Simulation summary

We ran DFT-r2SCAN on Y3Sc4GaN8 (Pmmm) (+1% uniaxial strain along [100]) and found that its volume per atom is 13 Å3/atom.

When hexagonal MoNbN2 (P-6m2, No. 187) is calculated with PW91, the near-Fermi-level density of states (DOS, window half-width ≈ 0.2 eV) is 0.472 states/eV per atom and the average Fermi velocity is 3.827 10⁵ m/s.

We ran PET-OMAD-S (machine-learned potential) on NaLiGa2Se4 (C2221) (+1% uniaxial strain along [010]) and found that its volume per atom is 26 Å3/atom.

When monoclinic HfZrGe4Si2O16 (C2/m, No. 12) ((001) plane strained biaxially by -0.75%) is calculated with HSE06@PBE, the theoretical band gap Eg is 3.7 eV.

When AgPd (P3m1) (-2.4% biaxial strain in the (11-20) plane) is calculated with AM05, the average Fermi velocity is 4.308 10⁵ m/s, the strain energy Es is 11.47 meV atom⁻¹ and the avg. in-plane stress (+ = tension) is -4.746 GPa.

We ran MACE-MPA-0 (machine-learned potential) on GaAl3N4 (P-43m) (-3% biaxial strain in the (001) plane) and found that its strain energy Es is 17.96 meV atom⁻¹ and its avg. in-plane stress (+ = tension) is -9.125 GPa.

When rhombohedral Bi3InS3Se3 (R3m, No. 160) ((001) biaxial strain, ε∥ = +2%, ε⊥ = 0) is calculated with PBE+D3(BJ), the hole effective mass (harmonic mean over directions) is 0.819 m_e, the strain energy Es is 7.086 meV atom⁻¹ and the avg. in-plane stress (+ = tension) is 2.147 GPa.

We ran HSE06@PBE on tetragonal BaTe3 (P-421m, No. 113) and found that its theoretical band gap Eg is 1.1 eV.

As measured, In2O3 (Ia-3) has a formation enthalpy of -221.3 kcal/mol, or -1.919 eV/atom (298 K). We ran SevenNet-l3i5 (machine-learned potential) on monoclinic In2O3 (C2/m, No. 12) and found that its E_f is -1.5 eV/atom.

When rhombohedral ordered Hf0.5Zr0.5Se2 (R-3m, No. 166) ((0001) plane strained biaxially by +1%) is calculated with DFT-PBEsol, the volume per atom is 21 Å3/atom.

We ran DFT-PBEsol on hexagonal HfWN2 (P-6m2, No. 187) and found that its E_f is -1.1 eV/atom.

We ran MACE-MPA-0 (machine-learned potential) on rhombohedral Mg2HgZnTe4 (R3m, No. 160) and found that its volume per atom is 34 Å3/atom.

We ran DFT-PBEsol on B2 CsAu (at 1 GPa) and found that its hole effective mass (harmonic mean over directions) is 0.110 m_e.

We ran DFT-PBEsol on trigonal InGa2P3 (P3m1, No. 156) and found that its mass density is 4.404 g/cm³, its mean nearest-neighbour distance is 2.380 Å, its a is 3.946 Å, its cell parameter along the c axis is 9.710 Å and its mean P-site bond distance (CN = 4) is 2.422 Å.

When orthorhombic ordered Sc0.75Al0.25N (Pmmm, No. 47) ((100) plane strained biaxially by +1.5%) is calculated with DFT-PBEsol (remark: without LO-TO splitting), the maximum zone-center phonon frequency (no LO-TO splitting) is 670 cm^-1.

When trigonal CdSnSeTe (P3m1, No. 156) is calculated with DFT-r2SCAN, the near-Fermi-level density of states (DOS, window half-width ≈ 0.2 eV) is 0.041 states/eV per atom.

When hexagonal AlBNAs (P-6m2, No. 187) is calculated with rVV10, the volume per atom is 17 Å3/atom.

In experiments on WTe2 (Pmn21), the formation enthalpy is -38 kJ/mol (single crystal, 298.15 K, fluorine combustion calorimetry). We ran rVV10 on orthorhombic WTe2 (Pmn21, No. 31) and found that its E_f is 0.0 eV/atom.

We ran DFT-PBE on VNbO4 (Cmmm) and found that its total magnetic moment per atom is 0.3 μB/atom.

We ran DFT-PBE on rhombohedral Hf3N2 (R3m, No. 160) ((0001) plane strained biaxially by +0.75%) and found that its volume per atom is 14 Å3/atom.

When Ag3NbS4 (P-43m) is calculated with PET-MAD-S 1.6 (machine-learned potential), the volume per atom is 28 Å3/atom.

We ran DFT-PBEsol on rhombohedral InAlMgO4 (R3m, No. 160) and found that its B0 is 167 GPa.

We ran rev-vdW-DF2 on Sn2Pb2SSe3 (Pm) (at 2 GPa) and found that its electron effective mass is 0.23 m_e.

We ran DFT-PBEsol on Ca2In2O5 (Pmm2) and found that its modulus of rigidity (Hill average) is 32.30 GPa, its isotropic Young's modulus in the Voigt–Reuss–Hill (VRH) scheme is 86.81 GPa, its energy relative to the Ima2 phase is 64.77 meV atom⁻¹, its VRH Poisson's ratio is 0.344 and its isotropic aggregate VP is 5.390 km s⁻¹.

When trigonal MgCdZnTe3 (P3m1, No. 156) ((0001) plane strained biaxially by +1%) is calculated with DFT-PBE (remark: without LO-TO splitting), the maximum zone-center phonon frequency (no LO-TO splitting) is 252 cm^-1.

We ran PBE0@PBE on cubic Rb2AgYCl6 (Fm-3m, No. 225) and found that its theoretical smallest direct gap is 6.589 eV.

When Na3PSe3 (P213) is calculated with DFT (LDA), the theoretical smallest direct gap is 2.042 eV.

When unstrained LiFeP2O7 (P21) is measured, the volume is 11.60 Å³/atom (diffraction). We ran DFT-PBE on monoclinic LiFeP2O7 (P21, No. 4) (uniaxially strained by -3% along [001]) (remark: not the ground state) and found that its volume per atom is 12 Å3/atom.

Experiment gives PtCo (P4/mmm) a volume of 13.34 Å³/atom (diffraction). When L11 PtCo (R-3m, No. 166) is calculated with CHGNet 0.3.0 (machine-learned potential), the volume per atom is 14 Å3/atom.

When Ca2SiO4 (P-3m1) is calculated with rigid-ion Morse (force field), the energy relative to the Pnma phase is 75.66 meV atom⁻¹.

We ran DFT-PBEsol on cubic ordered Na0.75Li0.25Br (P-43m, No. 215) (remark: without LO-TO splitting) and found that its maximum zone-center phonon frequency (no LO-TO splitting) is 291 cm^-1.

Measurements on BaPbO3 (C2/m) find a volume of 15.47 Å³/atom (diffraction). We ran DFT-PBEsol on hexagonal BaPbO3 (P63/mmc, No. 194) and found that its volume per atom is 17 Å3/atom.